Simulation summary

DFT (r2SCAN) predicts that rock-salt MnN (Fm-3m) has a mean surface energy of the equilibrium shape of 0.97 J/m², an elongation of the equilibrium shape of 1.01, a sphericity of the equilibrium shape of 0.81 and a formation energy of a 5 nm particle of -0.505 eV per atom.
r2SCAN+U gives CoGe₂O₆ (#136) a calculated band gap of 0.79 eV.
When Dy2O3 (Ia-3) is measured, the formation enthalpy is -1863.1 kJ/mol (298 K). DFT (r2SCAN) gives dysprosium(III) oxide (#12) an energy of formation of -3.87 eV/atom.
When ZnIn2Se4 (I-4) is measured, the band gap is 1.82 eV (defect chalcopyrite, 298 K). hybrid DFT (HSE06) gives zinc indium selenide (#82) a calculated band gap of 1.95 eV.
DFT (r2SCAN) gives Sr₂BN₂F (#62) a calculated band gap of 2.90 eV.
DFT (r2SCAN) predicts that the (016) surface of Ni3PdSi4 (P21/m) (no spin) has a surface energy of 1.66 J/m2.
the study of a defect (r2SCAN, against HSE06's band edges) predicts that O vacancy in Hf3SnO8 (Cmmm) has a defect's formation energy in mid-gap, under the growth that favours it of 1.66 eV.
DFT (r2SCAN) gives Co₁₈Ge₁₇B (#8) a calculated band gap of 0.00 eV.
r2SCAN+rVV10 predicts that PdIn₂O₄ (#14) has a volume of 12.3 Å³/atom.
a hybrid's calculation of manganese's light (HSE06 ΔSCF on r2SCAN+U's structure, scaled to measurement) predicts that KAg₃Zn₂Cl₈ (#11) has an energy of Mn²⁺'s emission of 2.28 eV.
DFT (r2SCAN) predicts that ScHfTi₂N₄ (#194) has an energy of formation of -1.97 eV/atom.
DFT (r2SCAN) gives the (0001) face of LiHoS₂ (#166) (same orientation, cut at a different position) (remark: may be polar) a surface energy of 1.36 J/m2.
DFT (r2SCAN) gives In3Al5O12 (Ia-3d) an energy of formation of -2.71 eV/atom.
DFT (PBEsol) gives Mg₃In₂Si₃O₁₂ (#62) a bulk modulus of 109 GPa.
DFT (r2SCAN) gives Zr3O3N2 (Cc) a density of 5.02 g/cm³ and a cohesive energy of 7.26 eV/atom.
r2SCAN+rVV10 gives MgCdHfO4 (P4122) an energy of formation of -2.85 eV/atom.
hybrid DFT (HSE06) gives Cs₂NaLaH₆ (#225) a volume of 21.9 Å³/atom.
G0W0@r2SCAN gives Bi₆MoO₉Cl₆ (#12) a calculated band gap by G0W0 of 2.21 eV.
DFT (r2SCAN) gives Cs4Ta7Se14 (P-6) a density of 7.04 g/cm³, an energy above competing phases of 16 meV/atom, a cohesive energy of 4.89 eV/atom and a states at Fermi level of 0.38 per eV per atom.
r2SCAN+rVV10 gives AgRhS₂ (#194) (elements: metals) an energy of the cheapest swap of two unlike atoms of 3.63 eV.
DFT (r2SCAN) predicts that CaNiSi (#62) has a density of 4.14 g/cm³, an energy above competing phases of 84 meV/atom, a cohesive energy of 4.31 eV/atom and a states at Fermi level of 0.58 per eV per atom.
DFT (r2SCAN) predicts that ScCu₃ (#59) has an energy of formation of -0.19 eV/atom.
DFT (r2SCAN) gives LiNi₅Sn₃ (#182) a shear modulus of 51 GPa and a Young's modulus of 137 GPa.
DD-RSH-CAM with spin-orbit coupling gives Ca₃CdZnAs₂Se₂ (#160) a calculated band gap of 1.85 eV.
DFT (r2SCAN) gives the (100) face of Sc₅Se₆S₂ (#4) a surface energy of 0.44 J/m2.
hybrid DFT (HSE06) gives Si₂O₃Cl₂ (#199) a least vertical distance from the electrons' band to the next, near its edge, in HSE06, up to 5 eV of 1.96 eV.
r2SCAN+rVV10 gives the (201̄) face of GdAg₁₁AlAs₃Se₁₆ (#6) (remark: perhaps lowered by a distortion) a surface energy of 0.36 J/m2.
hybrid DFT (HSE06) predicts that CdGa₄Sb₄Se (#160) has a calculated band gap of 0.80 eV.
DFT (r2SCAN) gives AgHg (#51) a density of 13.07 g/cm³, an energy above competing phases of 48 meV/atom, a cohesive energy of 1.62 eV/atom and a states at Fermi level of 0.30 per eV per atom.
r2SCAN+U predicts that CuTa12Mo11O48 (Cmmm) has a net moment of 0.00 μB/atom.
r2SCANh gives Sr₇CuSn₈O₂₄ (#99) a volume of 13.2 Å³/atom.
r2SCAN+U predicts that Rh₂Ti₃Cl₁₈ (#98) has an energy of formation of -1.38 eV/atom.